At the DFT-LDA level, In3BP2As2 (space group Pmm2) shows a computed band gap of 0.00 eV.

At the HSE06@PBE level, RbHSO4 (space group P21/c) shows a computed band gap of 7.54 eV.

At the PW91 level, SrAu2ZrSe4 (space group Imm2) shows a computed band gap of 0.00 eV.

At the r2SCAN meta-GGA level, In5AlP6 (space group Cm) (+1.5% uniaxial deformation along [001]) shows a computed band gap of 1.32 eV.

At the HSE06 hybrid DFT level, HfZr2GeO8 (space group Imm2) shows a computed band gap of 3.73 eV.

According to HSE06@PBE, defect chalcopyrite CdGa2Se4 (space group I-4) (under biaxial strain of +1% in the (110) plane) has a computed band gap of 2.18 eV. Experiment gives unstrained CdGa2Se4 (defect chalcopyrite, I-4) a band gap of 2.43 eV (298 K).

At the GW (G0W0@LDA) level, ScNbO4 (space group P-4m2) (at 16 gigapascals) shows a computed band gap of 3.07 eV. Experiment gives ScNbO4 (monoclinic wolframite-type, P2/c) at ambient pressure a band gap of 4.8 eV (powder, UV-vis diffuse reflectance).

At the HSEsol level, CaPbZr2O6 (space group Amm2) shows a computed band gap of 4.31 eV.

At the vdW-DF-cx level, InAlO3 (space group R-3c) shows a computed band gap of 1.99 eV.

According to GGA-PBE, C15 CaNi2 (space group Fd-3m) (at 1.5 gigapascals) has a computed band gap of 0.00 eV. Measurements on CaNi2 (Fd-3m) at ambient pressure find a band gap of 0 eV (a metal, no gap).

At the PBE0@PBE level, gamma-Li3AsO4 (space group Pnma) (under biaxial strain of +0.75% in the (001) plane) shows a computed band gap of 6.78 eV.

According to GGA-PBE, LiLaBi2 (space group P4/nmm) (-0.75% uniaxial strain along [110]) has a computed band gap of 0.00 eV.

According to LDA (VWN), Nb3MoS7Se (space group P3m1) (+1.5% biaxial strain in the (0001) plane) has a computed band gap of 0.00 eV.

According to HSE06 hybrid DFT, a two-dimensional (2D) nanosheet of ordered TiSe1.5S0.5 (under an in-plane biaxial strain of +1.5%) has a computed band gap of 1.49 eV.

According to PBE0@PBE, ordered SrZr0.5Hf0.5O3 (space group P4/mbm) has a computed band gap of 6.46 eV.

At the GGA-PBEsol level, Al2AsSb (space group P4/mmm) (at 4 GPa) shows a computed band gap of 0.00 eV.

At the HSE06@PBE level, ordered W0.5Mo0.5S0.75Se1.25 (space group Pm) (under biaxial strain of +2.4% in the (001) plane) shows a computed band gap of 1.09 eV.

At the HSEsol level, VNbAs2Cl2 (space group P2/m) (under biaxial strain of +3% in the (010) plane) shows a computed band gap of 0.00 eV.

According to r2SCAN meta-GGA, W2HfSnTe8 (space group C2/m) has a computed band gap of 0.00 eV.

At the GGA-PBE level, RuCo2NiSi8 (space group Pmmm) ([010]–[100] shear strain: +1.2%) shows a computed band gap of 0.00 eV.

According to PBE0, wurtzite HgSe (space group P6_3mc) (keeping the CdSe lattice) has a computed band gap of 0.00 eV. Experiment gives unstrained HgSe (F-43m) a band gap of 0.0 eV (zero-gap material).

At the optB88-vdW level, Hf3Ti2MoN6 (space group Pm) (-2.4% biaxial strain in the (010) plane) shows a computed band gap of 0.00 eV.

At the GGA-PBEsol level, TiSiO4 (space group Cmmm) (under biaxial strain of -1% in the (001) plane) shows a computed band gap of 1.09 eV.

At the r2SCAN meta-GGA level, Si2GeO6 (space group C2) shows a computed band gap of 5.26 eV.

According to B3LYP, ZrSi5N8 (space group I-4) (keeping the GeSi5N8 lattice) has a computed band gap of 5.38 eV.

At the GGA-PBE level, Ca2TiSnO6 (space group P4/mmm) (remark: doubtful) shows a computed band gap of 1.82 eV.

According to r2SCAN meta-GGA, ordered W0.5Mo0.5S1.75Se0.25 (space group P3m1) (under biaxial strain of +2% in the (0001) plane, other dimensions fixed) has a computed band gap of 0.29 eV.

According to PBE0@PBE, wurtzite LiF (space group P63mc) (-1% biaxial strain in the (0001) plane) has a computed band gap of 10.73 eV. Experimentally, unstrained LiF (rock salt, Fm-3m) has a band gap of 13.7 eV (mostly low-temperature values).

At the GGA-PBE level, ScAlSi2O7 (space group C2) shows a computed band gap of 4.67 eV.

At the rev-vdW-DF2 level, ordered Sn0.25Ge0.75Se0.75Te0.25 (space group Pm) shows a computed band gap of 0.49 eV.

According to GGA-PBE, TiPdGe (space group P-62m) (under biaxial strain of -0.5% in the (0001) plane) has a computed band gap of 0.00 eV.

According to PBE+D3(BJ), ordered W0.5Mo0.5SSe (space group P-6m2) has a computed band gap of 0.57 eV. Experimentally, W0.5Mo0.5SSe (alloy, P63/mmc) has an optical gap of 1.74 eV (nanostructure, UV-Vis absorbance).